When TaNbP2 (P3m1) is calculated with DFT-PBE, the atomic volume is 19.6 Å^3/atom.

We ran LDA+U on Pb3ZrTi2O9 (P4mm) and found that its atomic volume is 12.7 Å^3/atom.

When zinc-blende InSb (F-43m) (+1.2% [111] uniaxial strain) is calculated with DFT-PBE, the atomic volume is 36.8 Å^3/atom. Measurements on unstrained InSb (F-43m) find a volume of 33.85 Å³/atom (diffraction).

When Fe5Ni3 (C2) (-3% [010] uniaxial strain) is calculated with DFT-PBEsol, the atomic volume is 10.8 Å^3/atom.

We ran RPBE on δ-HfN and found that its atomic volume is 11.9 Å^3/atom. In experiments on it, the volume is 11.53 Å³/atom (diffraction).

When TiRuWN3 (Pm) is calculated with DFT-PBEsol, the atomic volume is 9.9 Å^3/atom.

When LiSbSe2 (Cm) ((001) plane strained biaxially by +3%) is calculated with DFT (LDA), the atomic volume is 23.3 Å^3/atom.

When TaV2N3 (P-6m2) is calculated with MACE-MPA-0 (machine-learned potential), the atomic volume is 9.5 Å^3/atom.

When Hf3SnO8 (P-43m) is calculated with DFT-PBE, the atomic volume is 11.2 Å^3/atom.

When Ni2PCl (P-4m2) is calculated with DFT-PBE, the atomic volume is 15.9 Å^3/atom.

We ran DFT-PBEsol on HgZn3Se2Te2 (Pmm2) ((001) plane strained biaxially by -1%) and found that its atomic volume is 26.3 Å^3/atom.

We ran GFN1-xTB (tight binding) on GaInN2 (R-3m) and found that its atomic volume is 12.6 Å^3/atom.

When Zr3TiO8 (Amm2) (at 4 GPa) is calculated with DFT-PBEsol, the atomic volume is 10.6 Å^3/atom.

When WP2 (C2/m) (+1.5% uniaxial strain along [010]) is calculated with PET-MAD-S 1.6 (machine-learned potential), the atomic volume is 14.8 Å^3/atom. In the lab, unstrained WP2 (C2/m) shows a volume of 14.60 Å³/atom (diffraction).

When SiC3 (P-4m2) is calculated with SCAN, the atomic volume is 7.9 Å^3/atom.

When ZrGeCSi (P3m1) is calculated with PET-OMAD-S (machine-learned potential), the atomic volume is 18.1 Å^3/atom.

When Mo2Ru3Ag3 (Amm2) is calculated with MACE-MPA-0 (machine-learned potential), the atomic volume is 15.7 Å^3/atom.

We ran DFT-PBE on RuRh (P2/m) and found that its atomic volume is 13.9 Å^3/atom.

We ran PBE+D3(BJ) on VZrS2Se2 (P-3m1) ((0001) plane strained biaxially by -1.5%) and found that its atomic volume is 19.6 Å^3/atom.

We ran DFT-PBEsol on Hf2ZrTaSi4 (Pmm2) and found that its atomic volume is 16.9 Å^3/atom.

We ran DFT-PBE on YSc4N5 (R-3m) and found that its atomic volume is 12.2 Å^3/atom.

When LuAu2 (I4/mmm) is calculated with PET-OMat-S (machine-learned potential), the atomic volume is 20.1 Å^3/atom.

We ran TPSS on B2 ScRu (Pm-3m) (at 12 GPa) and found that its atomic volume is 15.2 Å^3/atom. In the lab, ScRu (Pm-3m) at ambient pressure shows a volume of 16.43 Å³/atom (diffraction).

We ran SevenNet-l3i5 (machine-learned potential) on SrHfO2F2 (R3m) and found that its atomic volume is 13.6 Å^3/atom.

When SiO2 (Pna21) is calculated with DFT-PBEsol, the atomic volume is 13.2 Å^3/atom. In the lab, SiO2 (P3221) shows a volume of 12.55 Å³/atom (diffraction).

When ZrSi5C3Ge3 (P3m1) is calculated with DFT-PBE, the atomic volume is 16.6 Å^3/atom.

We ran DFT-PBE on TiCo3O6 (R3) and found that its atomic volume is 9.4 Å^3/atom.

When rock-salt SnTe (under 6 GPa) is calculated with PW91, the atomic volume is 29.9 Å^3/atom. Experiment gives SnTe (Fm-3m) at ambient pressure a volume of 31.11 Å³/atom (diffraction).

When zinc-blende GaN is calculated with PBE+D3(BJ), the atomic volume is 11.7 Å^3/atom. Experiment gives GaN (P63mc) a volume of 11.52 Å³/atom (diffraction).

When tetragonal LaC2 (I4/mmm) (under 8 GPa) is calculated with DFT-PBE, the atomic volume is 15.8 Å^3/atom. Experimentally, LaC2 (I4/mmm) at ambient pressure has a volume of 16.95 Å³/atom (diffraction).

When TiTaW2Mo4 (P4/mmm) ((001) plane strained biaxially by +0.75%) is calculated with DFT (LDA), the atomic volume is 15.5 Å^3/atom.

We ran rev-vdW-DF2 on Ge4SSe7 (P3m1) and found that its atomic volume is 22.6 Å^3/atom.